Tl3AlGa2S3Se3 (#8); r2SCAN+D3(BJ); mass density 5.995 g/cm3; nearest-neighbor distance averaged over all atoms 2.498 Å; a 6.618 Å; unit-cell edge length b 11.46 Å; c-axis lattice parameter 8.420 Å; conventional unit-cell parameter β 105.2 degrees
CdBe2Ge2 (#129); DFT (LDA); mass density 6.164 g/cm3; nearest-neighbor distance averaged over all atoms 2.429 Å; a 3.829 Å; c-axis lattice parameter 10.13 Å; average nearest-neighbor distance at the 16-coordinate Cd site 3.053 Å
GaVS2Se2 (#187); PBE+D3(BJ); mass density 5.125 g/cm3; nearest-neighbor distance averaged over all atoms 2.471 Å; a 3.385 Å; c-axis lattice parameter 11.19 Å; average nearest-neighbor distance at the 6-coordinate Ga site 2.447 Å
GeS (#160); DFT-PBEsol; mass density 4.496 g/cm3; nearest-neighbor distance averaged over all atoms 2.553 Å; a 3.759 Å; c-axis lattice parameter 9.481 Å; average nearest-neighbor distance at the 6-coordinate S site 2.691 Å; vs measured: GeS (amorphous): density = 3.31 g/cm³ (red-brown form, specific gravity)
TaTiGe2Si2 (#22); DFT-PBE; mass density 7.764 g/cm3; nearest-neighbor distance averaged over all atoms 2.591 Å; a 4.939 Å; unit-cell edge length b 8.539 Å; c-axis lattice parameter 8.728 Å; average nearest-neighbor distance at the 10-coordinate Ta site 2.763 Å
cuprite (Cu2O), -0.75% isotropic strain within the (001) plane; DFT-PBEsol; mass density 6.281 g/cm3; nearest-neighbor distance averaged over all atoms 1.832 Å; smallest first-neighbour distance of oxygen 1.832 Å; longest O bond length in the first coordination shell 1.832 Å; perpendicular strain ε⊥ along the (001) normal 1.331 %; vs measured: unstrained Cu2O (cuprite, Pn-3m): density = 6.104 g/cm³ (X-ray density from cell volume, diffraction)
GeSiO4 (#1), C2 atomic arrangement with 25% mixed pairs; DFT-PBE; mass density 2.800 g/cm3
Cu5FBr4 (I4/mmm); DFT-PBEsol; mass density 6.117 g/cm3; nearest-neighbor distance averaged over all atoms 2.347 Å; a 8.380 Å; c-axis lattice parameter 5.075 Å; avg. 1NN shell distance (Cu site) 2.504 Å
MgZnO2 (P3m1); DFT-PBE; mass density 4.122 g/cm3; nearest-neighbor distance averaged over all atoms 1.995 Å; a 3.298 Å; c-axis lattice parameter 5.204 Å; shortest interatomic distance involving Zn 2.005 Å
CuAu-ordered GaInP2 (P-4m2); DFT-PBEsol; mass density 4.521 g/cm3; nearest-neighbor distance averaged over all atoms 2.417 Å; a 3.988 Å; c-axis lattice parameter 5.692 Å; average nearest-neighbor distance at the 4-coordinate In site 2.522 Å
AuZr2 (I4/mmm); DFT (r2SCAN); mass density 9.935 g/cm3; nearest-neighbor distance averaged over all atoms 2.986 Å; a 3.296 Å; c-axis lattice parameter 11.68 Å; average nearest-neighbor distance at the 12-coordinate Au site 3.089 Å; vs measured: a = 3.28, c = 11.6 Å (C11b)
LiRuGa2 (#225); DFT-PBE; mass density 7.358 g/cm3; nearest-neighbor distance averaged over all atoms 2.627 Å; a 6.068 Å; average nearest-neighbor distance at the 8-coordinate Ga site 2.627 Å; vs measured: a = 6.077 Å (diffraction)
Ga6InN7 (#166); DFT-PBEsol; mass density 7.595 g/cm3; nearest-neighbor distance averaged over all atoms 2.132 Å; a 3.029 Å; c-axis lattice parameter 52.10 Å; average nearest-neighbor distance at the 6-coordinate Ga site 2.125 Å
CdHgZn2Se4 (#156), P3m1 atomic arrangement with 30% mixed pairs; DFT-PBEsol; mass density 6.203 g/cm3; nearest-neighbor distance averaged over all atoms 2.507 Å; a 4.136 Å; c-axis lattice parameter 27.45 Å
CoNiSi2 (#25); DFT-PBE; mass density 6.300 g/cm3; nearest-neighbor distance averaged over all atoms 2.355 Å; a 2.892 Å; unit-cell edge length b 3.339 Å; c-axis lattice parameter 4.744 Å; average nearest-neighbor distance at the 6-coordinate Si site 2.367 Å
NiAgCu (#107), external pressure of 3 GPa; DFT-PBEsol; mass density 10.17 g/cm3; nearest-neighbor distance averaged over all atoms 2.491 Å; average nearest-neighbor distance at the 12-coordinate Ni site 2.584 Å